Simulation summary

Task: estimate the rev-vdW-DF2 result for cubic ZrAuCuSn in F4̄3m.
Answer: calculated band gap 0.00 eV

Q: What does hybrid DFT (HSE06) give for monoclinic Ba₃Pd₃Zn₃GaSi₂ in Cm?
A: The calculated band gap is 0.00 eV.

Task: estimate the SCAN result for tetragonal tungsten digermanide (WGe₂) in I4/mmm (under uniaxial strain of -0.5% in the [110] direction).
Answer: calculated band gap 0.00 eV

Q: What does WC give for triclinic ZnFeP₂O₇ in P1?
A: The calculated band gap is 0.27 eV.

Task: estimate the hybrid DFT (HSE06) result for hexagonal diamond elemental silicon (strained +4.5% in shear between [11̄00] and [0001]).
Answer: calculated band gap 0.86 eV
In experiments on unstrained Si (4-layer polytype, P63/mmc), the band gap is 1.2 eV (optical transmission).

Task: estimate the hybrid DFT (HSE06) result for monoclinic Pb₂ZnO₂Br₂ in C2/m (at the lattice parameters of Pb₂ZnO₂I₂).
Answer: calculated band gap 3.39 eV

Q: What does hybrid DFT (HSE06) give for high-temperature barium metagermanate?
A: The calculated band gap is 5.49 eV.

Task: estimate the HISS result for monoclinic InBiO₄ in P2/c.
Answer: calculated band gap 2.40 eV

Task: estimate the DFT (r2SCAN) result for Ga3AlN3As in P3m1 (+2.4% shear strain between [1-100] and [11-20]).
Answer: calculated band gap 0.00 eV

Task: estimate the HISS+SOC result for Zn7Al in P-6m2.
Answer: calculated band gap 0.00 eV

Task: estimate the DFT (LDA) result for magnesium metasilicate ilmenite (under uniaxial strain of +4.5% in the [0001] direction).
Answer: calculated band gap 5.69 eV
In experiments on unstrained MgSiO3 (enstatite, Pbca), the band gap is 8.8 eV (300 K, normal-incidence specular reflectance).

Task: estimate the DFT (LDA) result for PbZn3STe3 in R3m.
Answer: calculated band gap 0.00 eV

Task: estimate the B3PW91 result for ScAgSe2 in P3m1 (on the lattice of ScAgS2).
Answer: calculated band gap 2.05 eV

Task: estimate the hybrid DFT (HSE06) result for Al5As2P3 in R3m (-0.75% biaxial strain in the (0001) plane).
Answer: calculated band gap 1.87 eV

Task: estimate the hybrid DFT (HSE06) result for Ce2O2S in P-3m1 (on the lattice of Sm2O2S) (remark: doubtful).
Answer: calculated band gap 1.87 eV

Q: What does rMS-RPBEl give for PbSiO4 in Cmmm (on the lattice of SnSiO4)?
A: The calculated band gap is 0.96 eV.

Task: estimate the DFT (LDA) result for rhombohedral Sr₂Au₃Ge in R3̄m.
Answer: calculated band gap 0.00 eV

Q: What does DFT (r2SCAN) give for rhombohedral barium metatitanate (-0.8% (112̄0) biaxial strain)?
A: The calculated band gap is 2.76 eV.
In experiments on unstrained BaTiO3 (perovskite, P4mm), the band gap is 3.22 eV.

Q: What does r²SCANh give for orthorhombic InGaAl₂N₄ in Amm2 (under biaxial strain of -1.5% in the (001) plane, other dimensions fixed)?
A: The calculated band gap is 2.96 eV.

Q: What does DD-r²SCANH give for rhombohedral Ba₃SiSeS₃O in R3m?
A: The calculated band gap is 4.57 eV.

Q: What does DFT-PBEsol give for HfRu2Si2 in I4/mmm (on the lattice of HfNi2Si2)?
A: The calculated band gap is 0.00 eV.

Task: estimate the DFT-PBEsol result for cubic PdTl₂Br₆ in Fm3̄m.
Answer: calculated band gap 0.25 eV

Q: What does AM05 give for cubic Nb₃Ru in Fm3̄m (at 5 GPa)?
A: The calculated band gap is 0.00 eV.

Q: What does DFT-PBEsol give for orthorhombic Cd₂Zn₃S₃Se₂ in Imm2 (+1% (010) biaxial strain)?
A: The calculated band gap is 1.07 eV.

Q: What does hybrid DFT (HSE06) give for monoclinic K₂TeSOF₄ in Cm (at the lattice parameters of Rb₂TeSOF₄)?
A: The calculated band gap is 3.38 eV.

Task: estimate the r²SCAN+rVV10 result for rhombohedral Ti₃Cr₂Si₂C₇ in R3m.
Answer: calculated band gap 0.00 eV

Q: What does vdW-DF3-opt1 give for rhombohedral CsScTe₂ in R3m?
A: The calculated band gap is 0.77 eV.

Task: estimate the hybrid DFT (HSE06) result for monoclinic BaSrPd₂Ag in C2.
Answer: calculated band gap 0.00 eV

Task: estimate the DFT (LDA) result for Pb5SSeTe3 in R3m.
Answer: calculated band gap 0.33 eV

Q: What does HISS give for Ta4Au in I4/m?
A: The calculated band gap is 0.00 eV.

Q: What does rVV10 give for SrCaCl4 in P4/mmm?
A: The calculated band gap is 4.64 eV.

Task: estimate the hybrid DFT (HSE06) result for cubic Na₂CdZnF₆ in Fm3̄m.
Answer: calculated band gap 4.95 eV